First-principles data

crystal; symmetry; system; measured; functional; remark; result
YBiV2O8; I-4m2; holes; -; r²SCAN + SOC; -; "thermoelectric power at 600 K and a carrier density of 1e+18 cm⁻³ 686 μV K⁻¹; thermoelectric power at 600 K and a carrier density of 1e+19 cm⁻³ 488 μV K⁻¹; thermoelectric power at 600 K and a carrier density of 1e+20 cm⁻³ 292 μV K⁻¹; thermoelectric power at 600 K and a carrier density of 1e+21 cm⁻³ 116 μV K⁻¹"
Sn4Sr4O11; Pm; hole-type charge carriers; -; HSE06 + SOC; -; "(S²σ/τ)_max at T = 300 K 5.8 ×10¹⁰ W/(m K² s); (S²σ/τ)_max at T = 600 K 13 ×10¹⁰ W/(m K² s); (S²σ/τ)_max at T = 900 K 18 ×10¹⁰ W/(m K² s)"
2H-molybdenum(IV) sulfide; -; -; electronic permittivity 15.2 (2H, in the basal plane, infrared reflectivity), refractive index 4.7 (hexagonal, at 589 nm, single value for anisotropic crystal), size of the birefringence 1.34 (layered, uniaxial, at 1550 nm, optically negative, spectroscopic ellipsometry); r²SCAN and r²SCAN+rVV10; -; "electronic part of the relative permittivity (εel) 11.7; ε0 − ε∞ 0.09; refractive index (RI) 3.42; birefringence Δn 1.431; reflectance in the transparent region below the gap 0.300; αe 10.1 Å³ per formula unit"
monoclinic lanthanum dititanate; -; -; -; hybrid DFT (HSE06); -; "electronic part of the relative permittivity (εel) 4.74; refractive index (RI) 2.18; birefringence Δn 0.085; reflectance in the transparent region below the gap 0.137; αe 18.6 Å³ per formula unit"
Ti2NiMgO6; R3; 300 K; -; r²SCAN+U; -; "Λ_median of heat-carrying phonons 63 nm; median group speed of heat-conducting phonon modes 4.4 km/s; median phonon lifetime (heat-carrying modes) 10 ps"
InCo2Y; Pmma; -; -; DFT-PBEsol; -; "plasma energy ħω_p per spin 1.8 eV; DOS at EF per spin channel 0.67 per eV per atom; λe-ph (spin-up and spin-down carriers, each) 1.60; λtr (each spin) 1.10"
cubic Laves phase Be2Cu; -; negative charge carriers (e⁻); -; r²SCAN + SOC; The undoped crystal's own electrons and holes change the coefficient by 10 μV/K or more up to 10²¹ per cm³ at 300 K, up to 10²¹ at 600 K and up to 10²¹ at 900 K, and the second set's often at heavier doping and lower temperature too. Those values hang on the overlap, and on giving electrons and holes the same relaxation time. r2SCAN can close a real gap; "thermoelectric power at 300 K and a carrier density of 1e+18 cm⁻³ 0 μV K⁻¹; thermoelectric power at 300 K and a carrier density of 1e+19 cm⁻³ 0 μV K⁻¹; thermoelectric power at 300 K and a carrier density of 1e+20 cm⁻³ 0 μV K⁻¹; thermoelectric power at 300 K and a carrier density of 1e+21 cm⁻³ -1 μV K⁻¹"
SrAl2P4O14; P-1; -; -; DFT (r2SCAN); -; "root-mean-square displacement of strontium atoms along a at 298 K 0.162 Å; rms vibrational amplitude of Sr in the b direction at 298 K 0.084 Å; root-mean-square displacement of strontium along the c axis at 298 K 0.105 Å; root-mean-square displacement of aluminum atoms along a at 298 K 0.064 Å; rms vibrational amplitude of Al in the b direction at 298 K 0.067 Å; root-mean-square displacement of aluminum along the c axis at 298 K 0.067 Å"
ordered GeTe0.5Se0.5; R-3m; -; -; r²SCAN + SOC; The undoped crystal's own electrons and holes change the coefficient by 10 μV/K or more up to 10¹⁸ per cm³ at 600 K and up to 10¹⁹ at 900 K, and the second set's often at heavier doping and lower temperature too. Those values hang on the gap, and on giving electrons and holes the same relaxation time. r2SCAN usually makes a gap too narrow. HSE06 gives these bands a gap of 0.44 eV; "undoped thermopower S at 300 K with relaxation time inversely proportional to the DOS 272 μV K⁻¹; undoped thermopower S at 600 K with relaxation time inversely proportional to the DOS 162 μV K⁻¹; undoped thermopower S at 900 K with relaxation time inversely proportional to the DOS 112 μV K⁻¹"
GaScBa2S5; Cmc21; 300 K; -; r²SCAN+rVV10; -; "cubic anharmonic force as a percentage of the harmonic force at classical thermal displacements 19; percentage contribution of four-phonon processes to the scattering of heat-carrying phonons 6; percent of lattice heat conduction due to interband phonon tunneling 5"
Cr2AgYO8; I-4; -; -; DFT (r2SCAN); -; "rms atomic displacement of silver per Cartesian direction at 298 K 0.105 Å; rms atomic displacement of yttrium per Cartesian direction at 298 K 0.077 Å; rms atomic displacement of chromium per Cartesian direction at 298 K 0.075 Å; rms atomic displacement of oxygen per Cartesian direction at 298 K 0.098 Å"
4H-stannic selenide; -; -; -; DFT (r2SCAN); signs depend on the cell's orientation; "NLO coefficient d31 -47.6 pm/V; NLO coefficient d33 -14.1 pm/V"